Calculated properties

HSE06 gives Na2ZnSnTe4 (space group I-4) a CBM effective mass of 0.26 m_e. LDA predicts that MnAg2AuS4 (space group I-42m) (remark: doubtful: it includes the strain energy of another functional's geometry) has an excess enthalpy over a mechanical mixture of I-42m MnAg3S4 and I-42m MnAu3S4 of -3.213 meV per atom. optB88-vdW gives VNb2CN2 (space group Amm2) (on the lattice of TaNb2CN2) a N(E) within ~0.2 eV of E_F of 0.560 states/eV per atom. r²SCAN predicts that YbRu2Si2 (space group I4/mmm) (remark: doubtful) has a N(E) within ~0.4 eV of E_F of 3.013 states/eV per atom. SCAN predicts that monoclinic Ba2BiTaO6 (remark: doubtful: it includes the strain energy of another functional's geometry) has a ΔH_f of -2.80 eV per atom. SCAN predicts that 2H-tantalum diselenide (+0.8% uniaxial strain along [1-100]) has a N(E) within ~0.2 eV of E_F of 0.788 states/eV per atom. GW (G0W0 from r2SCAN) gives ordered ZnS0.4Te0.6 (space group Imm2) a computed bandgap of 2.08 eV. Measurements on unstrained CrB2 (hexagonal C32 (AlB2-type), P6/mmm) find an ordered moment of 0.5 μB (single crystal, for Cr, neutron scattering). SOGGA predicts that AlB2-type CrB2 (space group P6/mmm) (+1.5% biaxial strain in the (11-20) plane) has a N(E) within ~0.2 eV of E_F of 0.877 states/eV per atom, an average Fermi velocity of 2.655 10⁵ m/s, a spin polarization around the Fermi energy of 56.55 %, a maximum atom-resolved spin moment of 0.561 μ_B, an elastic strain energy of 5.242 meV per atom and an average in-plane stress (tensile positive) of 7.520 GPa. MACE-MPA-0 (machine-learned potential) predicts that ordered In0.5Ga0.5SbO4 (space group P-1) has a ΔH_f of -1.72 eV per atom. HSE06+D3(BJ) gives Sn2TaSe4Te2 (space group C2/m) (+1% biaxial strain in the (001) plane) an average volume per atom of 25.8 Å³/atom. AM05 predicts that ordered Ba0.5Ca2.5GaO (space group I4/mmm) has an average volume per atom of 22.9 Å³/atom. PBEsol gives Nb2VRh (space group P4/mmm) (+1.5% biaxial strain in the (001) plane) a lowest optical-branch frequency at the BZ center (negative for an imaginary mode) of 120.7 cm-1. LDA gives KZnSb (space group P63/mmc) (remark: doubtful: it includes the strain energy of another functional's geometry) a ΔH_f of -0.39 eV per atom. r²SCAN gives CsKNaAs (space group P-3m1) a lowest optical-branch frequency at the BZ center (negative for an imaginary mode) of 39.97 cm-1. r²SCAN gives ScAsTe (space group P4/nmm) a N(E) within ~0.2 eV of E_F of 0.324 states/eV per atom. In the lab, BeTe (zinc blende, F-43m) shows a band gap of 2.8 eV (300 K, indirect, optical reflection). r²SCAN gives beryllium telluride (space group P42/mnm) a computed bandgap of 2.31 eV. HSE06 predicts that RbCdSb (space group P63/mmc) (on the lattice of CsCdSb) has a computed bandgap of 0.48 eV. HSE06 gives calcium fluorobromide (space group F-43m) (remark: doubtful: it includes the strain energy of another functional's geometry) an excess enthalpy over a mechanical mixture of Fm-3m CaF2 and Fm-3m CaBr2 of 329.1 meV per atom. r²SCAN gives ordered Ga0.5Al0.25In0.25As0.75Sb0.25 (space group Cm) (+1% biaxial strain in the (100) plane) a lowest optical-branch frequency at the BZ center (negative for an imaginary mode) of 67.87 cm-1. PET-OMat-S (machine-learned potential) predicts that CuGa3P2S2 (space group P-4m2) (remark: without LO-TO splitting) has a maximum zone-center phonon frequency (no LO-TO splitting) of 368 cm-1. PBEsol predicts that BiAlF6 (space group R-3) (at 4 GPa) (remark: without LO-TO splitting) has a maximum zone-center phonon frequency (no LO-TO splitting) of 584 cm-1. r2SCAN+SOC predicts that Mg6Bi2N (space group Fm-3m) has a ΔH_f of -0.34 eV per atom. PBEsol gives Y2In (space group P63/mmc) (+1.2% uniaxial strain along [1-100]) a N(E) within ~0.2 eV of E_F of 1.373 states/eV per atom, an elastic strain energy of 0.520 meV per atom and a uniaxial normal stress (compression negative) of 0.578 GPa. LDA predicts that 1T-palladium diselenide (at 4 GPa) has a N(E) within ~0.2 eV of E_F of 0.405 states/eV per atom and an average Fermi velocity of 6.144 10⁵ m/s. r2SCAN+rVV10 predicts that nitrogen (space group P63/mmc) has an average volume per atom of 19.1 Å³/atom. PBEsol gives LiAsF6 (space group R-3) a lowest optical-branch frequency at the BZ center (negative for an imaginary mode) of 83.09 cm-1. PBEsol gives K2SnCl2I4 (space group C2/m) a computed bandgap of 0.56 eV. MACE-MPA-0 (machine-learned potential) predicts that Al4Sn (space group I4/m) has a shear modulus (VRH average) of 17.06 GPa, a Young's modulus (Voigt–Reuss–Hill average) of 46.89 GPa, an elastic stiffness coefficient c11 of 84.47 GPa, an elastic stiffness coefficient c12 of 46.55 GPa, an elastic stiffness coefficient c13 of 54.66 GPa and an elastic stiffness coefficient c33 of 79.77 GPa. r²SCAN predicts that Cu2ZrBi2 (space group P-3m1) has a ΔH_f of -0.11 eV per atom. PBEsol gives MgY2B6 (space group P6/mmm) an average volume per atom of 11.1 Å³/atom. HSE06 predicts that CsScO2 (space group P63/mmc) has a bulk modulus B of 101 GPa. PBEsol gives CuBiTiS4 (space group Imma) a θ_D from elastic constants of 313.6 K.